Calculated properties

Q: What does HSE06 hybrid DFT give for Si4GeSn3 (space group Cm)?
A: The calculated E_g (direct) is 0.618 eV.

Q: What does PBEsol0 give for AlBiSc2O6 (space group R3)?
A: The calculated E_g (direct) is 4.364 eV.

In the lab, FeSi (cubic FeSi (B20), P213) at ambient pressure shows a smallest direct gap of 0.07 eV (single crystal, 7 K, spectroscopic ellipsometry).
Task: estimate the HSE06 hybrid DFT result for ε-FeSi (under 4 GPa) (remark: doubtful: the step to a band edge, which was taken from another method's bands, may not hold here).
Answer: calculated E_g (direct) 1.413 eV

Task: estimate the HSE06@PBE result for SnHfSi2O8 (space group I-4m2).
Answer: calculated E_g (direct) 4.400 eV

Q: What does HSE06 hybrid DFT give for Nb2Pb3O8 (space group C2) (in the Pb3V2O8 lattice)?
A: The calculated E_g (direct) is 4.460 eV.

Task: estimate the DFT (PBEsol) result for YLaMgO4 (space group I4mm) (under 2 GPa).
Answer: calculated E_g (direct) 2.782 eV

Task: estimate the PBE+D3(BJ) result for Ga4TeSe3 (space group P3m1) (at 1 GPa).
Answer: calculated E_g (direct) 0.454 eV

Task: estimate the revPBE result for SnGe2SeTe2 (space group Imm2) (under biaxial strain of +3.6% in the (001) plane, other dimensions fixed).
Answer: calculated E_g (direct) 0.154 eV

Task: estimate the r²SCANh result for InAl2Y3N6 (space group P31m).
Answer: calculated E_g (direct) 2.406 eV

Task: estimate the HSE06@PBE result for H2CdGeO4 (space group Pm) ((001) biaxial strain, ε = +1%).
Answer: calculated E_g (direct) 3.106 eV

Experiment gives LaNbO4 (monoclinic fergusonite, C2/c) a band gap of 4.35 eV (powder, UV-vis diffuse reflectance).
Q: What does HSEsol give for LaNbO4 (space group P2/c)?
A: The calculated E_g (direct) is 5.164 eV.

Task: estimate the rev-vdW-DF2 result for PbSnSSe (space group Pm).
Answer: calculated E_g (direct) 0.835 eV

Q: What does DFT (PBE) give for ZnMg3O4 (space group R-3m) (under biaxial strain of -3% in the (0001) plane, other dimensions fixed)?
A: The calculated E_g (direct) is 3.478 eV.

Experiment gives unstrained NbNaO3 (Pbcm) a smallest direct gap of 4.45 eV (295 K, spectroscopic ellipsometry).
Task: estimate the HSE06@PBE result for N-phase NbNaO3 (under uniaxial strain of -1.5% in the [0001] direction).
Answer: calculated E_g (direct) 4.648 eV

Q: What does DFT (PBEsol) give for HfZrSr2O6 (space group I4/m) ((110) biaxial strain, ε = +1.5%)?
A: The calculated E_g (direct) is 3.810 eV.

Q: What does DFT (PBE) give for Zr2TiHfO8 (space group P-42m) ([001] axis strained by +3%, remaining dimensions unchanged)?
A: The calculated E_g (direct) is 3.349 eV.